Simulation summary

Q: What does PET-MAD-S 1.6 (machine-learned potential) give for CGe2Ni2Y2 (C2/m, No. 12) (at p = 8 GPa)?
A: The volume per atom is 15.1 Å³ per atom.

Q: What does r²SCAN give for ordered Sn0.2Ge0.8Se (Immm, No. 71)?
A: The volume per atom is 23.2 Å³ per atom.

Q: What does rev-vdW-DF2 give for Pt2Se8SnZr (P1, No. 1)?
A: The volume per atom is 23.7 Å³ per atom.

Task: estimate the vdW-DF-cx result for Ca2Cl6Pb (P-31m, No. 162).
Answer: volume per atom 28.7 Å³ per atom

Task: estimate the GGA-PBEsol result for NO2PbTa (P4mm, No. 99).
Answer: volume per atom 13.5 Å³ per atom

Q: What does PET-OMat-S (machine-learned potential) give for CdPbPSb (I212121)?
A: The volume per atom is 32.6 Å³ per atom.

Q: What does GGA-PBEsol give for AlAsGaP (P3m1, No. 156) (under biaxial strain of +3% in the (0001) plane)?
A: The volume per atom is 22.5 Å³ per atom.

Q: What does PET-MAD-S 1.6+D3(BJ) (machine-learned potential) give for CaCdOS (P6_3mc, No. 186) (+1% strain applied along the [0001] axis)?
A: The volume per atom is 19.2 Å³ per atom.

When Pb3O4 (P42/mbc) at ambient pressure is measured, the volume is 18.20 Å³/atom (293 K, diffraction).
Q: What does GGA-PBEsol give for lead tetroxide (Pbam, No. 55) (at p = 3 GPa)?
A: The volume per atom is 15.7 Å³ per atom.

Q: What does r²SCAN give for Cu2In2Pd3 (R-3m, No. 166) (under biaxial strain of -1% in the (0001) plane)?
A: The volume per atom is 15.6 Å³ per atom.

In experiments on unstrained ZnTe (P63mc), the volume is 27.59 Å³/atom (diffraction).
Task: estimate the PBEsol+D3 result for wurtzite zinc telluride (under biaxial strain of -1.5% in the (11-20) plane).
Answer: volume per atom 27.7 Å³ per atom

Task: estimate the GGA-PBEsol result for Fe2PtPdNi4 (P4/mmm).
Answer: volume per atom 11.9 Å³ per atom